Simulation summary

crystal & symmetry & case & theory & calculated energy gap [eV] & expt. \\
\hline
CsCl-type LaIn & - & - & BEEF-vdW & 0.00 & - \\
Ti5Cu3Pt2 & P3m1 & - & hybrid DFT (HSE06) & 0.00 & - \\
Si2H2Cl4 & P21/c & +1.5% uniaxial strain along [001] & r²SCAN+rVV10 & 4.98 & - \\
SnHf2S5Te & P3m1 & - & DFT (LDA) & 0.00 & - \\
Ti2Nb5 & C2/m & on the lattice of Ti2Mo5 & hybrid DFT (HSE06) & 0.00 & - \\
NbRuCoAl & Pmmm & - & hybrid DFT (HSE06) & 0.00 & - \\
Al2PbZrO6 & R3 & R3 order with 23% unlike pairs & DD-r²SCANH & 4.69 & - \\
Ta2V3W & R-3m & -2% biaxial strain in the (11-20) plane & HISS+SOC & 0.00 & - \\
Pd4AgGa & Cmmm & - & hybrid DFT (HSE06) & 0.00 & - \\
CoNi2InSb & P-6m2 & - & PBEsol+DMFT & 0.00 & - \\
NaLiMgZrSe4 & P2/m & -0.5% uniaxial strain along [100] & revPBE0 & 2.06 & - \\
BS (boron monosulfide) & P-3m1 & - & rev-vdW-DF2 & 2.02 & BS (rhombohedral layered r-BS, R-3m): band gap 3.1 eV (powder, 300 K, UV-visible absorption spectroscopy) \\
B5AlN4P2 & R3 & +1% biaxial strain in the (0001) plane, other dimensions held & hybrid DFT (HSE06) & 3.38 & - \\
C6H8O4 & P1 & at 4 GPa & evGW0@PBEsol & 6.33 & - \\
W3MoS7Se & - & free-standing 2D crystal & hybrid DFT (HSE06) & 2.17 & - \\
UCo4Al & F-43m & - & HISS & 0.00 & - \\
Mn3CoGa4 & P4/mmm & +2% biaxial strain in the (110) plane, other dimensions held & DFT-PBEsol & 0.00 & - \\
Zr7Cr6 & R-3m & on the lattice of Ta7Cr6 & DFT-PBEsol & 0.00 & - \\
ZrPtAl & P-62m & -3% uniaxial strain along [1-100], other dimensions held & HSE12s+SOC & 0.00 & - \\
PoBiBr & P3m1 & +1% uniaxial strain along [11-20] & PBE0 & 1.70 & - \\
CoInAl2 & Cmcm & - & HSE03 & 0.00 & - \\
Sn2HfF8 & C2/m & - & sX-LDA & 4.71 & - \\
Al2TeS4 & C2/m & - & MN12-SX & 2.61 & - \\
La4Pd3Rh & Cm & Cm order & hybrid DFT (HSE06) & 0.00 & - \\